crystal; space group; case; method; theoretical band gap [eV]; experimental value
LiCa2AsO; P4/mmm; keeping the LiCa2PO lattice; AM05; 0.19; -
Hg4LaCd; P4/mmm; keeping the Mg4LaCd lattice; AM05+SOC; 0.00; -
MgCdSc8Zr2; I4/mmm; biaxially strained by +0.8% in the (110) plane; HSE; 0.00; -
wurtzite InAs; P6_3mc; -0.8% axial strain in the [0001] direction; HSE; 0.49; InAs (wurtzite, P63mc): band gap = 0.44 eV (nanostructure, 300 K, polarized photocurrent spectroscopy)
CdI2-type SiS2; P-3m1; +0.75% axial strain in the [11-20] direction; DFT-LDA; 1.16; -
LaYCu2S4; P-3m1; -; r²SCAN; 2.14; -
CaEr2S3; P-3m1; -; r²SCAN; 0.00; -
SiGe5; P-4m2; -; GGA-PBEsol; 0.28; -
In3Ga5P2As6; R3m; at 1 GPa; GGA-PBEsol; 0.00; -
CdHg2S3; Cmc2_1; -; HSE; 1.05; -
In2AlBN4; Amm2; -; HSE; 1.71; -
W3Mo5; Im-3m; on the lattice of Nb3Mo5; GGA-PBEsol; 0.00; -